Simulation summary

compound; space group; system; experiment; method; remark; result
Al20Cr2Yb; #227; -; -; r²SCAN; metallic, and in good metals electrons carry most of the heat; "K/μ 1.54; vl 6.80 km s⁻¹; S-wave velocity VS 4.01 km s⁻¹; mean sound velocity vm 4.44 km s⁻¹; ΘD 525 K; minimum phonon thermal conductivity 1.3 W m-1 K-1"
TiMnSb2O8; #65; -; -; r²SCAN+U; -; "modulus of the titanium nuclear quadrupole coupling e²Qq/h 38.5 MHz; highest nuclear quadrupole resonance frequency of titanium 8.25 MHz; Vzz(Sb) 10.8 ×10²¹ V/m²; EFG asymmetry parameter η at the Sb site 0.66; modulus of the antimony nuclear quadrupole coupling e²Qq/h 141 MHz; highest nuclear quadrupole resonance frequency of antimony 39.5 MHz"
MnMoV4; #164; -; -; r²SCAN; -; volume 13.6 Å3/atom
Pt5CoNb2; #38; -; -; r²SCAN; -; magnetization M 0.00 μ_B/atom
VCr2Ir5; Immm; -; -; r²SCAN; -; "shortest Cr–Ir bond length 2.68 angstrom; shortest Ir–Ir distance 2.68 angstrom; shortest V–Ir bond length 2.68 angstrom"
CrWTa2; #123; -; -; r²SCAN; -; "Bader volume averaged over Ta sites 15.5 Å^3; Bader volume averaged over W sites 18.8 Å^3; Bader volume averaged over Cr sites 13.6 Å^3"
C6H8ClNO; P21/c; -; -; r²SCAN+rVV10; -; "modulus of the nitrogen nuclear quadrupole coupling e²Qq/h 1.05 MHz; highest nuclear quadrupole resonance frequency of nitrogen 0.837 MHz; Vzz(Cl) 2.38 ×10²¹ V/m²; EFG asymmetry parameter η at the Cl site 0.64; modulus of the chlorine nuclear quadrupole coupling e²Qq/h 4.71 MHz; highest nuclear quadrupole resonance frequency of chlorine 2.51 MHz"
PaHSI; #160; -; -; HSE06; -; calculated smallest valence-to-conduction band separation at the same k-point 2.32 eV
Zn2PtIrCo2Ti2; #115; 193Ir Mössbauer spectroscopy; -; r²SCAN; -; Ir Mössbauer shift δ (w.r.t. Ir metal) 1.06 mm/s
Mg16FeAl12; R3m; -; -; r²SCAN; -; "shortest Mg–Fe bond length 2.61 angstrom; shortest Al–Al distance 2.62 angstrom; shortest Mg–Al bond length 2.86 angstrom; shortest Mg–Mg distance 2.97 angstrom"
Ti8CO3; #12; -; -; r²SCAN; -; calculated band gap 0.00 eV
PuCaLi2F8; #82; -; -; r²SCAN; -; saturation magnetization 0.32 T
NbMnCl6; #15; -; -; r²SCAN+U+rVV10 shifted to the HSE06 gap; -; "calculated onset–gap separation (E_onset − E_gap) 0.06 eV; E_onset (direct absorption, α = 10/μm) 1.75 eV; direct optical absorption coefficient α at λ = 589 nm 0.17 per μm; theoretical maximum power conversion efficiency of a 0.5 μm thick solar cell from direct absorption 13.7 %"
AuSb; #225; -; -; r²SCAN; -; "Bader volume averaged over Au sites 23.8 Å^3; Bader volume averaged over Sb sites 22.5 Å^3"
ZrCoKS3; #11; -; -; r²SCAN; -; occupied S 3p band center relative to the valence band maximum -3.62 eV
RuSi; C2/m; -; RuSi (P213): band gap = 0.31 eV (activated resistivity); HSE06; -; calculated band gap 0.00 eV